Calculated properties

With r²SCAN+U, we obtain for Sr5Fe3F19 (Cc, No. 9) a G-modulus of 25 GPa and a tensile modulus of 66 GPa.

With HSE06, we obtain for Mg2P2O6·10H2O (P-1, No. 2) a calculated smallest direct band-gap energy E_g,dir of 5.95 eV.

Calculations on Li2Mg3BiSbTe (P3m1) with HSE06 yield a calculated smallest direct band-gap energy E_g,dir of 1.74 eV.

In experiments on AuZn (Pm-3m), the bulk modulus is 122 GPa (neutron scattering in a pressure cell). Calculations on AuZn (P213, No. 198) with r²SCAN yield a B_0 of 131 GPa.